Simulation summary

Formula  Symmetry  System  Method  Remark  Atomic volume [Å3/atom]  experiment
CaBaO2  #123  -  rigid-ion Morse (force field)  -  17  -
Co2Ir  #156  at a pressure of 1.5 GPa  SevenNet-0 (machine-learned potential)  -  12  -
quartz (silica)  #152  (0001) in-plane biaxial strain of -0.75%  DFT-PBE  -  13  unstrained SiO2 (P3221): volume = 12.55 Å³/atom (diffraction)
bismuth ferrite  #161  (0001) in-plane biaxial strain of +1%  DFT-PBE  not the ground state; doubtful  13  unstrained BiFeO3 (R3c): volume = 12.40 Å³/atom (10 K, diffraction)